- Gd<sub>3</sub>Au<sub>4</sub>Cd in Im-3m: r²SCAN formation energy -0.7 eV per atom
- V<sub>5</sub>S<sub>8</sub> in C2/m: r²SCAN largest atomic moment 1.77 μB, magnetisation 0.00 T, lead of parallel spins over the best other order -3 meV per magnetic atom [experiment: ordered moment = 1.5 μB (for V, neutron diffraction)]
- Cs in Fm-3m: r²SCAN formation energy 0.0 eV per atom
- La<sub>3</sub>BiSe<sub>3</sub> in C2: r2SCAN+rVV10 net magnetic moment 0.0 μB per atom
- Ni<sub>5</sub>F<sub>12</sub> in Cmmm, element: Ni: PBEsol+U+V mean U by linear response 8.44 eV, mean V to the ligands by linear response 1.11 eV, d share of the valence-band top by PBEsol+U+V 10 %
- TiMoC2 in I41/amd: r²SCAN net magnetic moment 0.0 μB per atom
- LuAg<sub>2</sub> in I4/mmm: r²SCAN formation energy -0.3 eV per atom
- MnTiO<sub>2</sub>F<sub>2</sub> in I4<sub>1</sub>md: r2SCAN+U theoretical least direct gap 2.27 eV
- CaBePCl in P-3m1: r²SCAN formation energy -1.5 eV per atom
- EuSc2O4 in Cmcm, orthorhombic: r²SCAN net magnetic moment 0.0 μB per atom
- YSF in R-3m: PBE theoretical least direct gap 3.18 eV
- Sc<sub>7</sub>Pt<sub>3</sub> in P6<sub>3</sub>mc: r²SCAN volume 22 Å³ per atom
- YS<sub>2</sub> in P2<sub>1</sub>/c: PBE density 4.19 g/cm³, energy above competing phases 27 meV/atom, cohesive energy 5.18 eV/atom [experiment: YS2 (phase not stated): density = 4.35 g/cm³ (x-ray)]
- Mn<sub>2</sub>BS<sub>4</sub> in Fd-3m: PBE volume 14 Å³ per atom
- MnU<sub>2</sub>O<sub>2</sub>Te<sub>2</sub> in P-4m2: r²SCAN net magnetic moment 0.0 μB per atom
- CsCuZrSe3 in Cmcm: r2SCAN+rVV10 net magnetic moment 0.0 μB per atom
- ScCrB<sub>3</sub> in Cmcm: r²SCAN largest atomic moment 2.36 μB, magnetisation 0.00 T, size of the spin polarisation at Fermi level 0.0 %, lead of parallel spins over the best other order -141 meV per magnetic atom
- LuAlO<sub>3</sub> perovskite: r²SCAN density 8.37 g/cm³, energy above competing phases 8 meV/atom, cohesive energy 6.90 eV/atom [experiment: density = 8.3 g/cm³ (perovskite, single crystal, Ce-activated)]
- fergusonite LaNbO<sub>4</sub> in C2/c: r²SCAN electronic permittivity by r2SCAN 4.41
- Rh3Be4 in I4/mmm: r²SCAN formation energy -0.6 eV per atom
- K<sub>3</sub>Fe<sub>4</sub>S<sub>6</sub> in C2/m: PBEsol largest atomic moment 2.27 μB, magnetisation 0.00 T, size of the spin polarisation at Fermi level 0.0 %, lead of parallel spins over the best other order -58 meV per magnetic atom
- NaYIn2F6 in Fm-3m: r²SCAN net magnetic moment 0.0 μB per atom
- alpha-Sr<sub>2</sub>GeN<sub>2</sub>: r²SCAN formation energy -0.8 eV per atom
- Cs<sub>2</sub>CrTiCl<sub>6</sub> in C2/m: r2SCAN+rVV10 (remark: the magnetic order is undecided) net magnetic moment 0.0 μB per atom
- RbKCu<sub>2</sub>F<sub>6</sub> in P4/m: HSE06 volume 14 Å³ per atom
- MnCoIrGe in P4<sub>2</sub>/mmc: r²SCAN largest atomic moment 3.53 μB, magnetisation 1.12 T, size of the spin polarisation at Fermi level 88 %, lead of parallel spins over the best other order 132 meV per magnetic atom
- Ta3SI7 in P3m1, gap: HSE06, wavelength: 808, thickness: 500: r2SCAN+rVV10 with independent particles and HSE06's gap, where absorption reaches 1 per μm photon energy at which absorption reaches 1 per μm 1.34 eV
- BaCu<sub>2</sub>Se<sub>2</sub> in I4/mmm: r2SCANh theoretical band gap 1.2 eV [experiment: BaCu2Se2 (Pnma): optical gap = 1.8 eV (roughly, at room temperature, by optical transmission and diffuse reflectance, on a polycrystal)]
- NaAlSn<sub>2</sub>S<sub>6</sub> in I-42d: r²SCAN net magnetic moment 0.0 μB per atom
- Cs<sub>3</sub>Lu<sub>2</sub>Cl<sub>9</sub> in R3m: PBE density 3.60 g/cm³, energy above competing phases -2 meV/atom, cohesive energy 3.91 eV/atom
- SrNd<sub>2</sub>Se<sub>4</sub> in I-42d: r2SCAN+rVV10 formation energy -2.3 eV per atom
- Rb<sub>2</sub>Li<sub>3</sub>AlSe<sub>4</sub> in C222: HSEsol formation energy -1.4 eV per atom